yttrium scandium aluminum nitride YScAl4N6 (space group Pm), -1.2% uniaxial strain along [001] by PBEsol -> mean atomic volume 9.9 Å³ per atom
LaRuPbSi (space group P21/m), +2% uniaxial strain along [010], other dimensions held by HSE06 -> calculated band gap 0.00 eV
intermetallic Fe7Sn (space group I4/mmm) by HSE06 -> magnetization M 2.50 Bohr magnetons per atom
intermetallic Sr2PdPt5Al4 (space group Cmmm) by r²SCAN (remark: without LO-TO splitting) -> highest phonon wavenumber at q = 0 (without LO–TO splitting) 399 cm^-1
intermetallic NiAu5In4 (space group C2/m) by PET-OMat-S (machine-learned potential) -> E_form -0.18 eV atom⁻¹
intermetallic Ti3Co4Rh (space group R-3m) by rMS-RPBEl -> density of states N(E) averaged over approximately EF ± 0.2 eV 0.748 states/eV per atom
intermetallic Fe3CoPdNi (space group P3m1) by r²SCAN -> mean atomic volume 12.1 Å³ per atom
VAu4 (space group C2/m), -0.8% biaxial strain in the (001) plane by HSE06 -> magnetization M 0.00 Bohr magnetons per atom; vs experiment: unstrained VAu4 (I4/m): saturation moment per atom = 0.2 μB (approximate, one of several experimental values)
copper molybdenum chloride Cu2MoCl6 (space group R-3) by r2SCAN+D3(BJ) -> a-axis lattice constant 6.203 Å, unit-cell parameter c 17.37 Å, ρ 3.750 g/cc, mean nearest-neighbour distance 2.233 Å, shortest bond length from Cl to its first coordination sphere 2.211 Å, longest Cl bond length in the first coordination shell 2.410 Å
intermetallic Y3Ir2AgIn3 (space group P-62m), at 2 GPa by PBEsol -> calculated band gap 0.00 eV
molybdenum sulfide MoS2 (space group R-3m) by optB88-vdW (remark: doubtful: it includes the strain energy of another functional's geometry) -> E_form -0.79 eV atom⁻¹; vs experiment: MoS2 (P63/mmc): formation enthalpy = -276.1 kJ/mol (single crystal, 298 K)
cadmium mercury magnesium selenide CdHg3MgSe5 (space group Imm2), at 1.5 GPa by B3LYP -> calculated lowest direct band-gap energy E_dir 1.006 eV, optical transition energy (median) 5.096 eV
intermetallic NbCr4Mo5 (space group P4/mmm) by PET-OMat-S (machine-learned potential) -> E_form 0.06 eV atom⁻¹
strontium gold tin germanide SrAuSn2Ge (space group I4mm) by PBEsol -> density of states N(E) averaged over approximately EF ± 0.2 eV 0.273 states/eV per atom
Fe6GaCd (space group P4/mmm) by BEEF-vdW -> E_form 0.09 eV atom⁻¹
intermetallic Zr5Co (space group Cmmm) by LDA -> calculated band gap 0.00 eV
SrMgSi (space group Pnma), +2% uniaxial strain along [100], other dimensions held by revM11 -> calculated lowest direct band-gap energy E_dir 4.404 eV
C8H10N2O6 (space group P1), +1.2% uniaxial strain along [100] by PET-MAD-S 1.6+D3(BJ) (machine-learned potential) -> mean atomic volume 9.0 Å³ per atom; vs experiment: unstrained C8H10N2O6 (P1): volume = 9.63 Å³/atom (293 K, diffraction)
intermetallic Y3ScIn4 (space group Im-3m) by r²SCAN -> ρ 6.267 g/cc, mean nearest-neighbour distance 3.213 Å, a-axis lattice constant 7.420 Å, average nearest-neighbor distance at the 8-coordinate In site 3.213 Å
lanthanum lutetium iridium selenide LaLu5IrSe2 (space group Amm2) by PBEsol -> minimum optical phonon frequency ω_min at the Γ point (imaginary modes negative) 35.29 cm^-1
Hg2Cd4SeSTe4 (space group C222) by PBEsol -> mean atomic volume 31.6 Å³ per atom
intermetallic BaSrIrZn6 (space group P3m1) by PET-OMat-S (machine-learned potential) (remark: doubtful: it relaxed to a cell whose proportions differ from the given one's by over 8%; without LO-TO splitting) -> highest phonon wavenumber at q = 0 (without LO–TO splitting) 175 cm^-1
KLiSe (space group P4/nmm) by r²SCAN -> calculated band gap 3.26 eV
demicheleite-(Br) (BiSBr), +1.2% biaxial strain in the (010) plane by r2SCAN+D3(BJ) (remark: doubtful) -> reciprocal of the direction-averaged inverse hole effective mass 1.023 m_e
Li2MgSiS4 (space group I-42m) by HSE06 -> E_form -1.26 eV atom⁻¹
RuMn2C6As6 (space group P-31m) by PBEsol (remark: not the ground state) -> largest local spin magnetic moment μ_spin 3.843 Bohr magnetons
Sc2O3 (space group P63/mmc) by PBEsol -> second-order elastic constant C33 246.3 GPa, second-order elastic constant C44 80.00 GPa, Poisson's ratio νH in the Hill approximation 0.324, polycrystalline P-wave velocity 8.380 km/s, polycrystalline transverse sound velocity 4.278 km/s, elastic-constant Debye temperature TD 622.0 K; vs experiment: Sc2O3 (Ia-3): Poisson's ratio = 0.288 (polycrystal, 99.8% dense, ultrasonic pulse-echo), longitudinal speed of sound = 8.8 km/s (at room temperature, by ultrasonic pulse-echo, on a polycrystal), transverse speed of sound = 4.8 km/s (at room temperature, by ultrasonic pulse-echo, on a polycrystal)
intermetallic LaNiAl (space group P-6m2) by PBEsol -> density of states N(E) averaged over approximately EF ± 0.2 eV 0.961 states/eV per atom, mean Fermi speed 3.554 10⁵ m/s
Ga5Al3Se5S3 (space group P3m1) by rev-vdW-DF2 -> mean atomic volume 23.8 Å³ per atom
lithium ytterbium silver phosphide LiYbAg2P2 (space group P-3m1) by r2SCAN+rVV10 -> density of states N(E) averaged over approximately EF ± 0.2 eV 0.883 states/eV per atom
C18H14N2O2Te2 (space group P21/c) by r2SCAN+D3(BJ) -> B0 14 GPa
Pd2TeSe3 (space group Pc) by rev-vdW-DF2 -> a-axis lattice constant 6.353 Å, unit-cell parameter b 6.305 Å, unit-cell parameter c 6.365 Å, ρ 7.521 g/cc, mean nearest-neighbour distance 2.570 Å, β (conventional cell) 90.54 deg